Computed values

With HSE06, we obtain for BaPdP2 [Cmcm] a formation energy of -0.86 eV/atom. With vdW-DF3-opt2, we obtain for ordered Sr0.5Ca0.5F [R-3m] (remark: without LO-TO splitting) a highest zone-center phonon frequency of 314 cm-1. Calculations on CuTaGeSi [P4/nmm] with SevenNet-l3i5 (machine-learned potential) yield a lowest optical phonon at the zone centre (negative if imaginary) of 86.91 cm⁻¹. With evGW0@r²SCAN, we obtain for InAlSb2 [P3m1] (-0.75% biaxial strain in the (0001) plane) a calculated band gap of 1.27 eV. Calculations on bismuth fluoride (BiF3) [Cmcm] with rVV10 (remark: without LO-TO splitting) yield a highest zone-center phonon frequency of 410 cm-1. Calculations on AlMgBa [I4/mmm] (ε_[110] = -1%, uniaxial) with r²SCAN yield a mean transverse strain of 0.264 %. Calculations on Na2GeN2 [I4/mmm] (-1.5% equibiaxial strain in (100)) with CHGNet 0.3.0 (machine-learned potential) yield a lowest optical phonon at the zone centre (negative if imaginary) of -194.1 cm⁻¹. With rev-vdW-DF2, we obtain for chalcopyrite TlCuTe2 (-0.5% equibiaxial strain in (001)) a density of states within about 0.2 eV of the Fermi level of 0.129 states/eV per atom. With HSE06, we obtain for MoB3 [R-3m] (+2.4% biaxial strain in the (0001) plane, other dimensions held) (remark: without LO-TO splitting) a highest zone-center phonon frequency of 881 cm-1. Calculations on orthorhombic cesium tin tribromide with r²SCAN yield a volume of 37.4 Å³/atom. Calculations on AlSc2N3 [P-3m1] (+0.8% equibiaxial strain in (0001)) with r²SCAN (remark: without LO-TO splitting) yield a highest zone-center phonon frequency of 708 cm-1. Calculations on Al4Ti2La [I4/mmm] with OFR2 yield a formation energy of -0.39 eV/atom. With HSE06, we obtain for LaCoZnGa2 [I-4m2] a calculated band gap of 0.00 eV. Calculations on In2SSe2 [R-3m] with rVV10 yield a shear modulus (Hill average) of 17.74 GPa, a Young's modulus (Hill average) of 46.26 GPa, an elastic constant C11 of 87.90 GPa, an elastic constant C12 of 39.64 GPa, an elastic constant C13 of 21.23 GPa and an elastic constant C33 of 43.63 GPa. In experiments on Ru (P63/mmc), the volume is 13.57 Å³/atom (diffraction). With MACE-MPA-0 (machine-learned potential), we obtain for hcp Ru [P63/mmc] a volume of 13.9 Å³/atom. Calculations on ZrVSb [I4/mmm] with AM05 (remark: doubtful: it includes the strain energy of another functional's geometry) yield a formation energy of -0.49 eV/atom. Calculations on MnIr2Ga [P4/mmm] with r²SCAN yield a net magnetic moment of 1.00 μB/atom. In experiments on unstrained Si3N4 (P63/m), a = 7.601, c = 2.906 Å (200 K, diffraction). In experiments on unstrained Si3N4 (β, P63/m), the density is 3170 kg/m³, or 3.17 g/cm³. Calculations on β-silicon nitride (ε_[0001] = +2%, uniaxial) with r²SCAN yield a lattice constant a of 7.578 Å, a lattice constant c of 2.964 Å, a density of 3.161 g/cm³, a mean distance to the nearest neighbour of 1.732 Å, a shortest distance from Si to its first shell of neighbours of 1.729 Å and a longest distance from Si to its first shell of neighbours of 1.751 Å. With r²SCAN, we obtain for pyrite-type SiN2 (remark: without LO-TO splitting) a highest zone-center phonon frequency of 1021 cm-1. With r²SCAN+D3(BJ), we obtain for PdRb2S2 [Immm] (lattice parameters set to K2PdS2 values) a lowest optical phonon at the zone centre (negative if imaginary) of 63.15 cm⁻¹, a mean electronic relative permittivity of 5.379 and a long-wavelength refractive index (mean over directions) of 2.319. With HSE06, we obtain for AlNi2Ta [Immm] a volume of 13.1 Å³/atom. Calculations on AgCuCdSiS4 [I-4] with AK13 yield a hole mass (harmonic mean over directions) of 0.942 m_e. With LDA, we obtain for Bi3Sc6TeSe2 [C2/m] a density of states within about 0.4 eV of the Fermi level of 0.553 states/eV per atom. With optB88-vdW, we obtain for Al2InCu3 [P4/mmm] (remark: doubtful: it relaxed to a cell whose proportions differ from the given one's by over 8%) a density of states within about 0.2 eV of the Fermi level of 0.325 states/eV per atom.